| Crystal | Space group | Case | Functional | Result | experimental value |
|---|---|---|---|---|---|
| AlSiO3 (10-10) | #162 | 12.3 Å thick film | vdW-DF3-opt2 | calculated smallest direct gap 3.621 eV | - |
| HgGa4P4Se (11-20) | #160 | 7.8 Å thick film | HSE | calculated smallest direct gap 2.335 eV | - |
| HgTl4S2 | #2 | - | HISS+SOC | calculated smallest direct gap 1.397 eV; hole mass (harmonic mean over directions) 0.320 m_e | - |
| Zr3TiO8 (100) | #65 | 10.1 Å thick film | SG4 | calculated smallest direct gap 2.454 eV | - |
| M-YTaO4 (110) | #15 | 4.7 Å thick film | r²SCAN | calculated smallest direct gap 5.020 eV | bulk YTaO4 (C2/c): band gap 5.0 eV (transmittance) |
| B4P3As (11-20) | #156 | 6.5 Å thick film | HSE | calculated smallest direct gap 2.226 eV | - |
| LiCaSb (001) | #62 | 4.1 Å thick film | DFT-LDA | calculated smallest direct gap 1.252 eV | - |
| ZrPbO4 | #109 | - | r2SCAN+rVV10 | calculated smallest direct gap 1.317 eV | - |
| Y2Te3 (001) | #70 | 12.9 Å thick film | HSE | calculated smallest direct gap 1.821 eV | - |
| TeSe2 | C2/m | sheet, 3 layers | HSE06+D3 | calculated smallest direct gap 2.016 eV | - |
| Zn5SSe2Te2 (100) | #119 | 8.2 Å thick film | HISS+SOC | calculated smallest direct gap 2.698 eV | - |
| RbO4Br | Pnma | (100) surface, 4.7 Å film | HSE | calculated smallest direct gap 6.234 eV | - |